Calculated properties

Calculations on potassium lutetium bromide (K3LuBr6) (space group R3) with TASK yield a calculated band gap of 6.76 eV. Calculations on ordered Sn0.125Ge0.625Si0.25 (space group R3m) with HSE12 yield a calculated band gap of 0.80 eV. With HSE06+D3, we obtain for LaHBr2 (space group R3m) a calculated band gap of 5.00 eV. Calculations on the Pt-Rh-Au compound Pt2Rh3Au4 (space group Fmm2) with DFT-r2SCAN yield a calculated band gap of 0.00 eV. In experiments on Cu2ZnI4 (I-42m), the band gap is 3.1 eV (film, optical absorption). Calculations on copper zinc iodide (Cu2ZnI4) (space group I-42m) (+1% [100] uniaxial strain) with DFT-HSE06 yield a calculated band gap of 3.09 eV. With GW (G₀W₀@r2SCAN), we obtain for sodium iridium sulfide (NaIrS2) (space group P3m1) a calculated band gap of 1.89 eV. Calculations on GaAl3C2O2 (space group Fmm2) (+0.8% [010] uniaxial strain) with DFT-HSE06 yield a calculated band gap of 1.97 eV. With DFT-HSE06, we obtain for Zn4HgSe2Te3 (space group R3m) (+1.2% [11-20] uniaxial strain) a calculated band gap of 0.62 eV.